Compound	Symmetry	Case	experimental value	Theory	Remark	Result
AgCuZnSnTe$_4$	I-4	p-type carriers	-	r²SCAN+SOC	The undoped crystal's own electrons and holes change the coefficient by 10 μV/K or more up to 10²⁰ per cm³ at 300 K, up to 10²⁰ at 600 K and up to 10²⁰ at 900 K, and the second set's often at heavier doping and lower temperature too. Those values, of which some even have their sign reversed, hang on the overlap, and on giving electrons and holes the same relaxation time. r2SCAN can close a real gap. HSE06 gives these bands a gap of 0.24 eV	Seebeck coefficient at 900 K (doping 1e+18 per cm³) -20 μV/K; Seebeck coefficient at 900 K (doping 1e+19 per cm³) -14 μV/K; Seebeck coefficient at 900 K (doping 1e+20 per cm³) 44 μV/K; Seebeck coefficient at 900 K (doping 1e+21 per cm³) 99 μV/K
Ag$_4$AlF$_7$	C2/m	-	-	r2SCAN meta-GGA	-	strongest infrared line 311 cm-1; strongest infrared line's intensity 702 km/mol; total infrared intensity 2811 km/mol; highest polar longitudinal frequency 684 cm-1
δ-gallium(II) selenide	-	-	GaSe (P-6m2): bulk modulus = 28.6 GPa (the Reuss average, which is a lower bound, from measured elastic constants)	r²SCAN+rVV10	-	highest mode slope 4.5 cm-1/GPa; highest mode Gruneisen parameter 0.39; least Gruneisen parameter of modes from 50 cm-1 -0.2; bulk modulus 26 GPa
BaNbVO$_6$	P3	mobile electrons	-	r²SCAN+SOC	The electrons are so heavy that they may hop rather than move in bands, which the calculation assumes	Seebeck coefficient at 600 K (doping 1e+18 per cm³) -861 μV/K; Seebeck coefficient at 600 K (doping 1e+19 per cm³) -662 μV/K; Seebeck coefficient at 600 K (doping 1e+20 per cm³) -464 μV/K; Seebeck coefficient at 600 K (doping 1e+21 per cm³) -267 μV/K